r²SCAN+rVV10 run on orthorhombic sodium nickel oxide (Na2NiO2) in Immm, without spin polarization finished: density = 4.04 g/cm3, atomization energy per atom = 3.97 eV/atom
r²SCAN+U run on K13Fe4O17 in I-4 finished: magnetic moment per atom = 0.4 Bohr magnetons per atom
r²SCAN+rVV10 run on Cu2InS3 in Cc finished: atomic volume = 20 Å^3/atom
r²SCAN+rVV10 run on monoclinic indium bromide (InBr3) in C2/m finished: atomic volume = 31 Å^3/atom; vs measured: volume = 30.33 Å³/atom (diffraction)
r²SCAN+rVV10 run on cubic cesium gold rhodium iodide (Cs2AuRhI6) in Fm-3m finished: magnetic moment per atom = 0.0 Bohr magnetons per atom
GGA-PBE run on orthorhombic lutetium oxide (Lu2O3) in Pmma finished: density = 9.22 g/cm3, E_hull (compound itself excluded from the hull) = 105 meV atom⁻¹, atomization energy per atom = 6.96 eV/atom; vs measured: Lu2O3 (cubic, Ia-3): density = 9.481 g/cm³
r2SCAN meta-GGA run on MgMnS2 in Pnnm finished: max. atomic moment = 4.32 Bohr magnetons, spontaneous magnetization = 0.00 T, energy of the lowest non-ferromagnetic order relative to the ferromagnetic state = -94 meV per magnetic atom
r2SCAN meta-GGA run on cubic cesium thallium fluoride (CsTlF3) in Fm-3m finished: atomic volume = 22 Å^3/atom
r2SCAN meta-GGA run on hexagonal NbIrAl intermetallic in P-62c finished: calculated band gap = 0.0 eV
r²SCAN+rVV10 run on AgMn3Se4 in I-42m finished: magnetic moment per atom = 1.8 Bohr magnetons per atom
an optimally tuned hybrid (PBE-based, with a spin-orbit correction) run on LuSBr in Pmmn finished: calculated difference between the minimum direct gap and the fundamental gap with the optimally tuned hybrid functional = 0.00 eV
HSE06 hybrid DFT run on rhombohedral perovskite HgTiO3 in R-3c finished: calculated direct band gap = 2.86 eV, density = 8.71 g/cm3, E_hull (compound itself excluded from the hull) = 102 meV atom⁻¹